Simulation summary

| Compound | Symmetry | Functional | Remark | Result | measured |
|---|---|---|---|---|---|
| Ca3RuInP4 | P2_12_12, #18 | DFT (r2SCAN) | - | theoretical density 3.74 g/cm³; E_coh 4.09 eV atom⁻¹; density of states at the Fermi level 0.226 per eV per atom | - |
| BaCaSn4 | P-3m1, #164 | DFT (r2SCAN) | - | bulk modulus K 39 GPa | - |
| BiZnFe11O19 | P6_3mc, #186 | r2SCAN+U | - | theoretical density 5.62 g/cm³; energy relative to competing phases 33 meV per atom | - |
| Fr2Nd2MgCdPo6 | Amm2, #38 | hybrid DFT (HSE06) | 4f levels left out | calculated band gap 1.78 eV | - |
| Sr4HfTiO8 | Pbam, #55 | DFT (r2SCAN) | - | calculated band gap 3.29 eV | - |
| RuV2O7 | Cmmm, #65 | r2SCAN+rVV10 | - | net magnetic moment μ 0.00 μ_B/atom | - |
| MnO2 | I4_1/amd, #141 | r2SCAN+U | - | mean atomic volume 10.2 Å³ per atom | MnO2 (P42/mnm): volume 9.26 Å³/atom (diffraction) |
| LaMn2Al2B | P4/mmm | DFT (r2SCAN) | - | theoretical density 5.10 g/cm³; energy relative to competing phases 107 meV per atom; E_coh 4.28 eV atom⁻¹; density of states at the Fermi level 0.39 per eV per atom | - |